Computed values

1. SrAs3 (space group C2/m), holes: r2SCAN with spin–orbit coupling (remark: The undoped crystal's own electrons and holes change the coefficient by 10 μV/K or more up to 10²⁰ per cm³ at 300 K, up to 10²⁰ at 600 K and up to 10²⁰ at 900 K, and the second set's often at heavier doping and lower temperature too. Those values, of which some even have their sign reversed, hang on the overlap, and on giving electrons and holes the same relaxation time. r2SCAN can close a real gap) Seebeck coefficient at 300 K (doping 1e+18 per cm³) 17 μV/K, Seebeck coefficient at 300 K (doping 1e+19 per cm³) 18 μV/K, Seebeck coefficient at 300 K (doping 1e+20 per cm³) 29 μV/K, Seebeck coefficient at 300 K (doping 1e+21 per cm³) 12 μV/K
2. V2FeAg2KO8 (space group #147): r2SCAN+U and HSE06 static permittivity 12.7
3. yttrium oxyfluoride (YOF) (space group #14): r²SCAN volume 14.2 Å³ per atom [experimental value: YOF (R-3m): volume = 13.10 Å³/atom (diffraction)]
4. FeSr3SbO7 (space group #107): r2SCAN+U and HSE06 highest polar longitudinal frequency 803 cm-1